Simulation summary

According to GGA-PBE, ordered BaSe₀.₇₅S₀.₂₅ (space group Pm3̄m) has a unit cell dimension a of 6.603 Å, a theoretical density of 4.719 g/cm^3 and a mean nearest-neighbour distance of 3.302 Å. According to r²SCAN, Ba₂SrTi₃O₉ (space group Cm) (-0.5% biaxial strain in the (001) plane) has a unit cell dimension a of 9.729 Å, a unit cell dimension b of 5.599 Å, a length of lattice vector c of 6.903 Å, a theoretical density of 5.740 g/cm^3, a mean nearest-neighbour distance of 2.074 Å and a d_min(Sr–first shell) of 2.717 Å. At the GGA-PBEsol level, ordered MnSe₀.₂₅Te₀.₇₅ (space group P6̄m2) (remark: not the ground state) shows a unit cell dimension a of 4.019 Å, a theoretical density of 7.132 g/cm^3 and a mean nearest-neighbour distance of 2.705 Å. At the GGA-PBE level, La₂FeScO₆ (space group R3̄) (-1.5% uniaxial strain along [0001]) (remark: doubtful: the run may have ended in a false, metastable or unconverged electronic or spin state) shows a unit cell dimension a of 5.661 Å, a length of lattice vector c of 13.21 Å, a theoretical density of 6.448 g/cm^3, a mean nearest-neighbour distance of 2.054 Å, a d_min(La–first shell) of 2.428 Å and a distance from La to its farthest first-shell neighbor of 2.428 Å. At the r²SCAN level, Mg₅Zn₂O₇ (space group C2/m) (+1.5% uniaxial strain along [010]) shows a unit cell dimension a of 9.419 Å, a unit cell dimension b of 4.284 Å, a length of lattice vector c of 6.645 Å, a theoretical density of 4.557 g/cm^3, a mean nearest-neighbour distance of 2.092 Å and a d_min(O–first shell) of 2.085 Å. According to GGA-PBE, ScIn₂GaO₆ (space group R3) has a unit cell dimension a of 5.386 Å, a length of lattice vector c of 14.43 Å, a theoretical density of 6.053 g/cm^3, a mean nearest-neighbour distance of 2.051 Å, a d_min(Sc–first shell) of 2.070 Å and a distance from Sc to its farthest first-shell neighbor of 2.202 Å. According to GGA-PBE, fluorite-type cobalt disilicide (at 12 GPa) has a unit cell dimension a of 5.256 Å, a theoretical density of 5.266 g/cm^3, a mean nearest-neighbour distance of 2.276 Å, a d_min(Si–first shell) of 2.276 Å, a distance from Si to its farthest first-shell neighbor of 2.276 Å and a (V − V0)/V0 of -5.697 %. Experimentally, CoSi2 (CaF2 type, Fm-3m) at ambient pressure has a density of 4.92 g/cm³. Experimentally, CoSi2 (fluorite, Fm-3m) at ambient pressure has a = 5.365 Å (298 K). According to GGA-PBE, HfCoNiSi2 (space group I-4m2) has a unit cell dimension a of 3.735 Å, a length of lattice vector c of 9.696 Å, a theoretical density of 8.650 g/cm^3, a mean nearest-neighbour distance of 2.382 Å, a d_min(Co–first shell) of 2.257 Å and a distance from Co to its farthest first-shell neighbor of 2.257 Å. At the PBE+D3(BJ) level, β-bismuth(I) iodide (space group C2/m) shows a unit cell dimension a of 14.55 Å, a unit cell dimension b of 4.372 Å, a length of lattice vector c of 10.48 Å, a theoretical density of 7.075 g/cm^3, a mean nearest-neighbour distance of 3.089 Å and a lattice angle β of the conventional cell of 109.0 deg. Measurements on it find a = 14.213, b = 4.423, c = 19.939 Å (single crystal, 295 K, single-crystal X-ray diffraction, on the paper's own axes). At the r²SCAN level, diniobium pentoxide (space group Pmmn) (+2.25% biaxial strain in the (010) plane) shows a unit cell dimension a of 3.907 Å, a unit cell dimension b of 12.70 Å, a length of lattice vector c of 4.058 Å, a theoretical density of 4.383 g/cm^3, a mean nearest-neighbour distance of 1.859 Å and a d_min(O–first shell) of 1.766 Å. Experimentally, unstrained Nb2O5 (phase not stated) has a density of 4.47 g/cm³ (given as specific gravity). At the GGA-PBEsol level, ordered Al₀.₇₅In₀.₂₅N (space group P6₃mc) (+2% biaxial strain in the (0001) plane) shows a unit cell dimension a of 6.546 Å, a length of lattice vector c of 5.128 Å, a theoretical density of 4.395 g/cm^3, a mean nearest-neighbour distance of 1.942 Å, a d_min(In–first shell) of 2.136 Å and a distance from In to its farthest first-shell neighbor of 2.189 Å. At the GGA-PBEsol level, AuCu₂I₃ (space group P3m1) (-1.2% uniaxial strain along [11-20]) shows a unit cell dimension a of 4.295 Å, a length of lattice vector c of 21.62 Å, a theoretical density of 6.842 g/cm^3, a mean nearest-neighbour distance of 2.604 Å, a d_min(I–first shell) of 2.574 Å and a distance from I to its farthest first-shell neighbor of 2.787 Å. According to GGA-PBEsol, LiAuCuAl (space group F-43m) has a unit cell dimension a of 6.020 Å, a theoretical density of 8.966 g/cm^3 and a mean nearest-neighbour distance of 2.607 Å. According to GGA-PBE, Cs2PtCl6 (space group Fm-3m) has a unit cell dimension a of 10.59 Å, a theoretical density of 3.762 g/cm^3, a mean nearest-neighbour distance of 2.665 Å, a d_min(Pt–first shell) of 2.353 Å and a distance from Pt to its farthest first-shell neighbor of 2.353 Å. When Cs2PtCl6 (Fm-3m) is measured, a = 10.19 Å (cubic, powder X-ray diffraction) and the density is 4.197 g/cm³. According to GGA-PBEsol, YScN₂ (space group C2/m) (+0.8% uniaxial strain along [100]) has a unit cell dimension a of 11.04 Å, a unit cell dimension b of 3.300 Å, a length of lattice vector c of 5.732 Å, a theoretical density of 5.232 g/cm^3, a mean nearest-neighbour distance of 2.287 Å and a d_min(Y–first shell) of 2.318 Å. According to PBE+U, EuRhBC (space group P4₁) has a unit cell dimension a of 4.161 Å and a length of lattice vector c of 14.61 Å. At the PBE+U level, EuPrCoGa₇ (space group P4mm) shows a unit cell dimension a of 4.298 Å and a length of lattice vector c of 10.77 Å. According to LDA, Ga₄N₃As (space group P3m1) (-1.5% uniaxial strain along [1-100]) has a unit cell dimension a of 3.271 Å, a length of lattice vector c of 11.35 Å, a theoretical density of 6.194 g/cm^3, a mean nearest-neighbour distance of 1.992 Å, a d_min(As–first shell) of 2.310 Å and a distance from As to its farthest first-shell neighbor of 2.464 Å. At the LDA level, ordered In₀.₄Al₀.₆As (space group R3m) (+1% biaxial strain in the (0001) plane) shows a unit cell dimension a of 4.136 Å, a length of lattice vector c of 49.94 Å, a theoretical density of 4.615 g/cm^3, a mean nearest-neighbour distance of 2.485 Å, a d_min(Al–first shell) of 2.429 Å and a distance from Al to its farthest first-shell neighbor of 2.502 Å. According to GGA-PBEsol, Sr₂HfSnO₆ (space group I4/m) (+1.5% biaxial strain in the (001) plane) has a unit cell dimension a of 5.784 Å, a length of lattice vector c of 8.151 Å, a theoretical density of 6.924 g/cm^3, a mean nearest-neighbour distance of 2.171 Å, a d_min(Hf–first shell) of 2.038 Å and a distance from Hf to its farthest first-shell neighbor of 2.078 Å. At the GGA-PBEsol level, CdGePAs (space group R3m) (-1% uniaxial strain along [0001]) shows a unit cell dimension a of 4.086 Å, a length of lattice vector c of 19.96 Å, a theoretical density of 5.022 g/cm^3, a mean nearest-neighbour distance of 2.445 Å, a d_min(As–first shell) of 2.375 Å and a distance from As to its farthest first-shell neighbor of 2.533 Å. According to PBE+D3(BJ), NbSeTe (space group P3m1) (+0.75% biaxial strain in the (0001) plane) has a unit cell dimension a of 3.539 Å, a length of lattice vector c of 25.39 Å, a theoretical density of 7.224 g/cm^3, a mean nearest-neighbour distance of 2.675 Å, a d_min(Nb–first shell) of 2.592 Å and a distance from Nb to its farthest first-shell neighbor of 2.796 Å. According to GGA-PBEsol, Fe₃NiN (space group Pm3̄m) (at 1.5 GPa) has a unit cell dimension a of 3.705 Å, a theoretical density of 7.844 g/cm^3, a mean nearest-neighbour distance of 2.006 Å, a d_min(N–first shell) of 1.852 Å, a distance from N to its farthest first-shell neighbor of 1.852 Å and a (V − V0)/V0 of -0.883 %. Experimentally, Fe3NiN (cubic, Pm-3m) at ambient pressure has a = 3.79 Å (293 K). According to GGA-PBEsol, Ga5PAs4 (space group R3m) has a unit cell dimension a of 3.971 Å, a length of lattice vector c of 48.62 Å, a theoretical density of 5.095 g/cm^3, a mean nearest-neighbour distance of 2.419 Å, a d_min(P–first shell) of 2.358 Å and a distance from P to its farthest first-shell neighbor of 2.407 Å. At the rVV10 level, W3MoTe8 (space group P-6m2) shows a unit cell dimension a of 3.597 Å, a length of lattice vector c of 28.50 Å, a theoretical density of 8.673 g/cm^3 and a mean nearest-neighbour distance of 2.768 Å. According to PBE+D3(BJ), ordered NbWSe₃.₅Te₀.₅ (space group Cm) (+3% biaxial strain in the (100) plane) has a unit cell dimension a of 25.92 Å, a unit cell dimension b of 3.484 Å, a length of lattice vector c of 6.029 Å, a theoretical density of 7.741 g/cm^3, a mean nearest-neighbour distance of 2.579 Å and a d_min(Te–first shell) of 2.745 Å. According to GGA-PBEsol, Pt₃PdSi₄ (space group Pmc2₁) (-1% uniaxial strain along [100]) has a unit cell dimension a of 3.537 Å, a unit cell dimension b of 11.96 Å, a length of lattice vector c of 5.590 Å, a theoretical density of 11.30 g/cm^3, a mean nearest-neighbour distance of 2.426 Å and a d_min(Pd–first shell) of 2.435 Å. At the GGA-PBE level, AuCo4GaS8 (space group F-43m) (at 4 GPa) shows a unit cell dimension a of 9.585 Å, a theoretical density of 5.725 g/cm^3 and a mean nearest-neighbour distance of 2.250 Å. At the GGA-PBE level, Na₂YAuCl₆ (space group Fm3̄m) (at 6 GPa) shows a unit cell dimension a of 10.13 Å, a theoretical density of 3.479 g/cm^3, a mean nearest-neighbour distance of 2.736 Å, a d_min(Cl–first shell) of 2.522 Å, a distance from Cl to its farthest first-shell neighbor of 2.543 Å and a (V − V0)/V0 of -13.62 %. At the GGA-PBE level, VCr₂AlO₆ (space group R3) (+1% biaxial strain in the (0001) plane) (remark: not the ground state) shows a unit cell dimension a of 5.034 Å, a length of lattice vector c of 13.44 Å, a theoretical density of 4.692 g/cm^3, a mean nearest-neighbour distance of 1.951 Å, a d_min(Cr–first shell) of 1.984 Å and a distance from Cr to its farthest first-shell neighbor of 2.053 Å. According to GGA-PBE, Pb₃SnTe₄ (space group P4/mmm) (-2.4% biaxial strain in the (001) plane) has a unit cell dimension a of 4.503 Å, a length of lattice vector c of 13.11 Å, a theoretical density of 7.812 g/cm^3, a mean nearest-neighbour distance of 3.184 Å, a d_min(Sn–first shell) of 3.184 Å and a distance from Sn to its farthest first-shell neighbor of 3.228 Å. According to GGA-PBE, monoclinic copper difluoride (remark: not the ground state) has a unit cell dimension a of 3.342 Å, a unit cell dimension b of 4.617 Å, a length of lattice vector c of 5.413 Å, a theoretical density of 4.676 g/cm^3, a mean nearest-neighbour distance of 1.953 Å and a lattice angle β of the conventional cell of 120.3 deg. Experiment gives it a = 3.302, b = 4.56, c = 5.352 Å (295 K, powder X-ray diffraction, on the paper's own axes) and a density of 4.85 g/cm³.